MACE-MPA-0 (machine-learned potential) run on CoNi2Si6 [Immm], -0.5% biaxial strain in the (001) plane finished: strain energy per atom = 0.602 meV/atom, half-trace of the in-plane stress tensor (compression negative) = -1.479 GPa
PET-OMat-S (machine-learned potential) run on Nb2GaC MAX phase finished: E_f = -0.55 eV atom⁻¹
PBE run on InGaAl2O6 [Cm], +4.5% biaxial strain in the (010) plane, other dimensions held finished: m_e* = 0.28 m_0
PW91 run on cubic GaAs (remark: without LO-TO splitting) finished: maximum zone-center phonon frequency (no LO-TO splitting) = 252 1/cm [experiment: highest zone-centre phonon = 267.5 cm⁻¹ (zone-centre TO phonon)]
LDA+U run on VAsF [Cmmm] (remark: not the ground state) finished: magnetic moment per atom = 0.76 μ_B/atom
PBEsol run on ordered Ge0.3Si0.7 [Imm2] finished: E_f = 0.02 eV atom⁻¹
PET-OMat-S (machine-learned potential) run on MnO [R-3m] (remark: doubtful) finished: mean atomic volume = 11.5 Å³/atom [experiment: MnO (Fm-3m): volume = 10.97 Å³/atom (diffraction)]
PBE run on ordered Hf0.25Ti0.75Si [Pmma] finished: calculated band-gap energy = 0.00 eV
LDA run on Cs2TeCl3Br3 [R3m] finished: calculated band-gap energy = 2.17 eV
PBEsol run on BaNi2AsP [I4mm] finished: mean atomic volume = 18.7 Å³/atom
PET-OMat-S+D3(BJ) (machine-learned potential) run on Li2SnWO6 [R3] finished: lowest zone-center optical phonon frequency (negative if imaginary) = 158.7 1/cm
PBEsol run on AgNiAsCl [R3m] finished: mean atomic volume = 17.3 Å³/atom
PW91 run on rock-salt TiC finished: E_f = -0.91 eV atom⁻¹ [experiment: formation enthalpy = -184.5 kJ/mol, or -0.95618 eV/atom (298.15 K)]
PBEsol run on RuCoSi2 [P4/mmm], at 6 GPa finished: mean atomic volume = 11.2 Å³/atom
TPSS run on Ag5HgSbO6 [P-31c] finished: calculated band-gap energy = 0.00 eV
GLLB-SC run on WMoSe3Te [P3m1], -0.75% uniaxial strain along [11-20] (remark: doubtful) finished: m_e* = 0.73 m_0